In4AlP5 (Imm2), (100) surface, 6.2 Å film | PET-OMAD-S (machine-learned potential) | surface energy per unit area: 0.78 J/m²
TiGeSi₂O₈ (C2) | r²SCAN+D3(BJ)-ATM (remark: doubtful: it includes the strain energy of another functional's geometry) | alloy formation enthalpy from the C2221 parent compounds GeSiO₄ and TiSiO₄: 5.750 meV per atom
GeSi3 (Pmn21), (100) surface, 5.8 Å film, hydrogen-capped | HSE06@PBE | theoretical band gap: 2.14 eV
CrSi2 (I4/mmm), (110) surface, 4.3 Å film | r²SCAN (remark: doubtful) | theoretical band gap: 0.00 eV [observed: bulk CrSi2 (P6222): band gap = 0.35 eV]
MgZnNF (P-6m2) | SevenNet-0 (machine-learned potential) | E_form: -1.23 eV atom⁻¹
(100) α-molybdenum disilicide surface, slab thickness = 4.8 Å | SevenNet-l3i5 (machine-learned potential) | surface energy per unit area: 2.18 J/m²
Pt₆SiGe₂ (P-6) | GGA-PBEsol | volume: 15.0 A^3/atom
ordered Sc₀.₅In₀.₅N (Pmmn) | LDA | volume: 11.6 A^3/atom
ScTaMo₄ (F-43m) | GGA-PBE | lattice parameter along the a axis: 7.501 Å
Na₂Ti₂Sb₂O (I4/mmm), substitutional Mg on the Na site (MgNa), 1 out of 10 | r²SCAN+rVV10 (remark: doubtful: it includes the strain energy of another functional's geometry) | substitutional energy: 0.50 eV
(110) ordered Ge₀.₅Si₀.₅O₂ surface (C222₁), slab thickness = 15.2 Å | PBE0@PBE | theoretical minimum direct band gap: 6.650 eV
BaPtP (P2₁3), neutral interstitial O (Oᵢ), calculated in a cell of 24 atoms | PW91 | DOS within ~0.4 eV of EF: 0.367 states/eV per atom